DFT results

Q: What does DFT-PBE give for rhombohedral ZnGePAs (11-20) in R3m, no. 160 (4.0 Å thick film)?
A: The computed band gap is 1.17 eV.

Task: estimate the DFT-PBEsol result for the (111) facet of awaruite (FeNi3) (8.1 Å thick film).
Answer: computed band gap 0.00 eV

Q: What does HSE06@PBE give for Rb4F2BrCl in P4/m?
A: The computed band gap is 4.77 eV.

Task: estimate the PBE+D3(BJ) result for a 2D sheet of rhombohedral BiSbTe3 in R3m, no. 160 (thickness of 2 layers).
Answer: computed band gap 0.47 eV

Q: What does DFT-HSE06 give for rhombohedral ScAlO3 in R32, no. 155?
A: The computed band gap is 6.34 eV.

Q: What does WC give for a film with its surfaces parallel to the (001) planes of Pd (t ≈ 10 Å, outermost Pd atoms replaced with Au)?
A: The computed band gap is 0.00 eV.

Task: estimate the r2SCAN+D3(BJ) result for a 2D sheet of monoclinic MoReS4 in C2/m, no. 12 (1L).
Answer: computed band gap 0.00 eV

Q: What does WC give for orthorhombic AuAg9In2 in Cmmm, no. 65?
A: The computed band gap is 0.00 eV.

Task: estimate the DFT-PBE result for trigonal CoNiCu (11-20) in P3m1, no. 156 (4.9 Å thick film).
Answer: computed band gap 0.00 eV

Task: estimate the HSE03 result for a 2D sheet of Zr3Se2S4.
Answer: computed band gap 1.40 eV

Task: estimate the DFT (LDA) result for HfCl4 in P2/c.
Answer: computed band gap 3.79 eV

Q: What does DFT-PBE give for the (100) surface of MnSnGe in P4/nmm (4.3 Å film) (remark: not the ground state)?
A: The computed band gap is 0.00 eV.

Q: What does HSE06@PBE give for monoclinic GaCl3 in C2/m, no. 12?
A: The computed band gap is 4.86 eV.

Q: What does DFT-PBE give for antifluorite Li2S (110) in Fm-3m, no. 225 (10.1 Å thick film)?
A: The computed band gap is 3.46 eV.

Task: estimate the DFT-PBEsol result for orthorhombic LaScO3 (001) in Pnma, no. 62 (8.5 Å thick film).
Answer: computed band gap 3.53 eV
In the lab, bulk LaScO3 (Pnma) shows a band gap of 6.0 eV (onset of optical conductivity).

Task: estimate the DFT (LDA) result for HfPt3S3Se5 in Pm.
Answer: computed band gap 0.25 eV

Task: estimate the r2SCAN+D3(BJ) result for a 2D sheet of monoclinic SnSSe in P2_1/m, no. 11 (1L).
Answer: computed band gap 1.30 eV
As measured, SnSSe (alloy, P-3m1) has a band gap of 1.59 eV (nanostructure, diffuse reflectance).

Q: What does RPBE give for the (010) surface of HfZrO4 in Pmmn (5.4 Å film)?
A: The computed band gap is 2.61 eV.

Task: estimate the RPBE result for a film with its surfaces parallel to the (001) planes of Co (t ≈ 9 Å, outermost Co atoms replaced with Ru).
Answer: computed band gap 0.00 eV

Q: What does DFT-r2SCAN give for a (010) film of FeNiB (about 8 Å thick ({100} on the underlying tetragonal axes), with Mn for the outermost Fe)?
A: The computed band gap is 0.00 eV.

Task: estimate the r2SCAN+rVV10 result for cubic Li2Pt3B in P4_332, no. 212.
Answer: computed band gap 0.00 eV
In experiments on Li2Pt3B (P4332), the band gap is 0 eV (a metal, no gap).

Task: estimate the DFT-PBEsol result for SnSi3O8 in C2.
Answer: computed band gap 3.54 eV

Q: What does DFT-PBEsol give for the (11-20) surface of HfWC in P3m1 (6.2 Å film)?
A: The computed band gap is 0.00 eV.

Task: estimate the PBE0@PBE result for rhombohedral ordered Cd0.5Zn0.5Te in R3m, no. 160.
Answer: computed band gap 2.25 eV